Computed values

compound; symmetry; method; volume [Å³/atom]; experimental value
BaGa₄Se₇ (barium gallium selenide); Pc, No. 7; r2SCAN+D3; 26.2; volume 26.01 Å³/atom (93 K, diffraction)
monoclinic CdSiO₃; -; rev-vdW-DF2; 12.9; volume 12.62 Å³/atom (293 K, diffraction)